Computed values

When Ba2GeO4 (dibarium germanate) in I4/mmm, No. 139 (+1% axial strain in the [001] direction) is calculated with DFT-HSE06 (remark: without LO-TO splitting), the top optical phonon is 537 cm⁻¹.

When Cs2TeO4 (caesium tellurate) in I-42m, No. 121 is calculated with SevenNet-0+D3(BJ) (machine-learned potential) (remark: without LO-TO splitting), the top optical phonon is 753 cm⁻¹.

We ran DFT-r2SCAN on Ba2CaO3 in C2/c, No. 15 (remark: without LO-TO splitting) and found that its top optical phonon is 565 cm⁻¹.

We ran PET-OMat-S (machine-learned potential) on Lu2Ti2O7 in C2/m (+3% uniaxial strain along [001], other dimensions held) (remark: without LO-TO splitting) and found that its top optical phonon is 804 cm⁻¹.

When ordered Mg0.25Cd0.5Zn0.25O in P3m1, No. 156 is calculated with DFT-PBEsol (remark: without LO-TO splitting), the top optical phonon is 571 cm⁻¹.

We ran DFT-r2SCAN on MgRuGa in Pmmm (+2.4% biaxial strain in the (100) plane, other dimensions held) (remark: without LO-TO splitting) and found that its top optical phonon is 286 cm⁻¹.

We ran HSE06+D3 on ZrS2 (zirconium disulphide) in P6_3mc, No. 186 ((0001) plane strained biaxially by -1.5%) (remark: without LO-TO splitting) and found that its top optical phonon is 374 cm⁻¹. Experiment gives unstrained ZrS2 (1T trigonal (phase I), P-3m1) a highest zone-centre phonon of 332.7 cm⁻¹ (powder, Raman scattering).

We ran DFT-r2SCAN on SrTiSb in I4/mmm (+1% biaxial strain in the (110) plane, other dimensions held) (remark: without LO-TO splitting) and found that its top optical phonon is 216 cm⁻¹.

We ran DFT-PBEsol on Ta2NbCN2 in Ama2, No. 40 (remark: without LO-TO splitting) and found that its top optical phonon is 740 cm⁻¹.

We ran r2SCAN+rVV10 on ordered TiS0.5SeTe0.5 in P3m1, No. 156 (remark: without LO-TO splitting) and found that its top optical phonon is 347 cm⁻¹.

When Cu2Bi2O2SSe in P4mm, No. 99 is calculated with MACE-MPA-0+D3(BJ) (machine-learned potential) (remark: without LO-TO splitting), the top optical phonon is 416 cm⁻¹.

We ran DFT-PBEsol on ZnTl2SiSe4 in I-42m, No. 121 (remark: without LO-TO splitting) and found that its top optical phonon is 401 cm⁻¹.